We ran r²SCAN on a monoclinic Na$_{2}$Sr$_{4}$(O$_{2}$)$_{5}$(20$\bar{3}$) slab in C2/m, monoclinic and found that its specific surface energy is 0.33 J/m2. We ran r²SCAN on the (11$\bar{2}$2) face of hexagonal Hf$_{3}$V$_{2}$Si$_{3}$ (hafnium vanadium silicide) in P6$_{3}$/mcm, hexagonal and found that its work function Φ is 3.97 eV. We ran r2SCAN+rVV10 on tetragonal Cs$_{2}$Ca$_{6}$Au$_{2}$SnSb$_{3}$ in P4mm, tetragonal and found that its bulk modulus B is 30 GPa. When LiZr3Pd2N in P4/mmm is calculated with r²SCAN, the shear modulus of elasticity is 54 GPa and the tensile modulus is 144 GPa. We ran r²SCAN on tetragonal CaZr$_{2}$ON$_{2}$ in I4/mmm, tetragonal and found that its calculated E$_{g}$ is 0.00 eV. We ran r²SCAN on Y2Co7 in R-3m and found that its magnetic moment is 1.14 μ_B/atom. When Y2Co7 (phase not stated) is measured, the saturation moment per atom is 0.822 μB. When an isolated Cu solute atom in hexagonal Zr$_{4}$CN$_{3}$ in P6$_{3}$/mmc, hexagonal is calculated with r²SCAN, the enthalpy of solution of Cu is 1.51 eV, the solution enthalpy ΔH$_{sol}$ of Cu at the solid solubility limit is 1.62 eV, the change in crystal volume on incorporating a single copper impurity is 8.9 Å³ and the solution enthalpy difference (at saturation minus from the element) is 0.11 eV. We ran r2SCAN+rVV10 on orthorhombic SiPSe in Pnna, orthorhombic and found that its magnetic moment is 0.00 μ_B/atom. We ran r2SCAN+rVV10 on tetragonal CsIr$_{4}$Al$_{3}$Si (cesium iridium aluminum silicide) in P4/nmm, tetragonal and found that its enthalpy of formation is -0.81 eV per atom. When rhombohedral Sc$_{2}$Be$_{15}$Si$_{2}$ (scandium beryllium silicide) in R$\bar{3}$m, rhombohedral is calculated with r²SCAN, the volumetric mass density is 2.49 g/cm^3, the E$_{hull}$ (compound itself excluded from the hull) is 83 meV atom⁻¹, the cohesive energy E$_{c}$ is 4.06 eV per atom and the total DOS at the Fermi energy is 0.19 per eV per atom. When orthorhombic Ga$_{2}$GeO$_{5}$ in Pnnm, orthorhombic is calculated with HSE06, the magnetic moment is 0.00 μ_B/atom. We ran r²SCAN on the (110) face of cubic Ce$_{3}$Ni$_{3}$Sb$_{4}$ (cerium nickel antimonide) in I$\bar{4}$3d, cubic and found that its r2SCAN molecular adsorption energy of NH$_{3}$ is -1.05 eV. When the (01$\bar{1}$1) face of trigonal NiAu$_{2}$Ga$_{4}$Ge$_{2}$ (nickel gold gallium germanide) in P$\bar{3}$m1, trigonal (slab: large) is calculated with r²SCAN, the r²SCAN adsorption energy of COOH is -0.58 eV, the r²SCAN adsorption energy of HCOO is -1.58 eV and the ΔE$_{ad}$(COOH) − ΔE$_{ad}$(HCOO) from DFT with r²SCAN is 1.000 eV. When triclinic W$_{4}$(N$_{2}$)(N$_{3}$H)(N$_{3}$)$_{22}$ in P1, triclinic is calculated with HSE06+D3, the calculated E$_{g}$ (with SOC) is 0.74 eV and the E$_{hull}$ (compound itself excluded from the hull) is 765 meV atom⁻¹. We ran r²SCAN on In2Mo5O10 in P-1 and found that its enthalpy of formation is -1.77 eV per atom. We ran r²SCAN on trigonal Y$_{3}$ZrTiPt$_{3}$ intermetallic in P$\bar{3}$1m, trigonal and found that its calculated E$_{g}$ is 0.00 eV. We ran r2SCAN+rVV10 on trigonal Rb$_{5}$H$_{4}$ (rubidium hydride) in P$\bar{3}$m1, trigonal and found that its average volume per atom is 31.3 Å3/atom. We ran RPBE on a monoclinic Nb$_{12}$O$_{29}$(001) slab and found that its RPBE ΔE$_{ads}$(*H) is 0.79 eV. We ran r²SCAN on triclinic K$_{5}$V$_{2}$O$_{6}$(O$_{2}$)$_{3}$ in P1, triclinic (remark: the magnetic order is undecided) and found that its magnetic moment is 0.16 μ_B/atom. When monoclinic MnAuBi$_{4}$ intermetallic in P2$_{1}$/c, monoclinic is calculated with r²SCAN (remark: the magnetic order is undecided), the maximum local magnetic moment is 3.94 Bohr magnetons, the net magnetization is 0.26 T, the magnitude of the spin polarisation P at the Fermi energy is 29 % and the ferromagnetic stabilization energy relative to the lowest competing magnetic order is 1 meV per magnetic atom. We ran G0W0 from r2SCAN on reidite-type hafnium silicate and found that its G0W0-corrected r2SCAN minimum direct band gap is 7.71 eV and its difference between the direct and fundamental band gaps (G0W0 from r2SCAN) is 0.16 eV. We ran r²SCAN on an orthorhombic Ba$_{7}$Ge$_{2}$S$_{6}$(101) slab in Imm2, orthorhombic and found that its specific surface energy is 0.36 J/m2. We ran r²SCAN on Li2As7Te12 in Cm and found that its average volume per atom is 28.4 Å3/atom. When tetragonal Ba$_{3}$Lu$_{2}$H$_{2}$O$_{5}$ in P4/nmm, tetragonal is calculated with HSEsol, the magnetic moment is 0.00 μ_B/atom. We ran r2SCAN+U on a monoclinic La$_{4}$V$_{3}$SiO$_{16}$(101) slab in C2, monoclinic (on: anion) and found that its anion-site hydrogen adsorption energy ΔE$_{ads}$ is -2.93 eV. When MgIn2N2 in R-3m is calculated with r²SCAN, the lowest formation energy of an A$_{B}$ + B$_{A}$ antisite defect pair is 1.05 eV. When the (001) surface of InAlCl4 in I41/a is calculated with r²SCAN, the E$_{vac}$ − E$_{VBM}$ is 7.22 eV. We ran r²SCAN on alpha-quartz-type iron phosphate in P3$_{1}$21, trigonal and found that its average volume per atom is 13.8 Å3/atom. Measurements on it find a volume of 13.66 Å³/atom (293 K, diffraction). We ran r2SCAN+rVV10 on VMn5Sn10Sb2 in F222 and found that its average volume per atom is 20.6 Å3/atom. We ran HSE06 on orthorhombic ZnMoTeO$_{6}$ in P2$_{1}$2$_{1}$2, orthorhombic and found that its calculated smallest direct gap is 4.34 eV and its calculated E$_{g}$ (with SOC) is 4.18 eV. When an α-RhBi$_{2}$(100) slab (sites: 1) is calculated with RPA, on RPBE's structures, the oxygen adsorption energy in the random phase approximation is 1.33 eV, the RPA adsorption energy of OH is 0.55 eV and the atomic oxygen adsorption energy minus OH adsorption energy within the random-phase approximation (RPA) is 0.78 eV. When the (22$\bar{1}$) face of monoclinic Li$_{8}$Th$_{3}$HfTe$_{12}$ (lithium thorium hafnium telluride) in C2, monoclinic is calculated with r²SCAN, the specific surface energy is 0.36 J/m2.